Simulation summary

W5Sn in Cmmm | r²SCAN | V/N: 16.6 Å³/atom
Sn4PtS8Se2 in Cm | r²SCAN+D3(BJ)-ATM | V/N: 23.3 Å³/atom
MgP4 in P21/c | GGA-PBEsol | V/N: 19.3 Å³/atom; vs experimental value: volume 19.46 Å³/atom (diffraction)
LuCuZnAs2 in P3m1 | SevenNet-0 (machine-learned potential) | V/N: 19.3 Å³/atom
Sr4CaZn in P4/mmm | GGA-PBEsol | V/N: 41.6 Å³/atom
Li4Sn2S5O in Cm | MACE-MPA-0+D3(BJ) (machine-learned potential) | V/N: 19.5 Å³/atom
CuGa2AsTe2 in I-4m2 | GGA-PBEsol | V/N: 25.4 Å³/atom
iron digermanide in P42/mnm | HSE06 | V/N: 16.1 Å³/atom
monoclinic cerium orthoniobate | SevenNet-l3i5 (machine-learned potential) | V/N: 13.6 Å³/atom; vs experimental value: volume 13.54 Å³/atom (100 K, diffraction)
In3AlGa2As3Sb3 in P31m | LAK | V/N: 30.4 Å³/atom
L12 Co3Pd | r²SCAN | V/N: 12.0 Å³/atom
CsKPH in P3m1 | HSE06 | V/N: 33.1 Å³/atom
Zr2Ga in P63/mmc | PET-MAD-S 1.6 (machine-learned potential) | V/N: 19.9 Å³/atom; vs experimental value: Zr2Ga (I4/mcm): volume 20.39 Å³/atom (diffraction)
SmAsTe in Pnma | GGA-PBEsol | V/N: 25.6 Å³/atom; vs experimental value: volume 25.89 Å³/atom (293 K, diffraction)
Ca4GeTe4S in I4 | r²SCAN | V/N: 30.4 Å³/atom
ZnIn2Se4 in P-42m | vdW-DF-C09 | V/N: 26.6 Å³/atom; vs experimental value: ZnIn2Se4 (I-4): volume 26.60 Å³/atom (diffraction)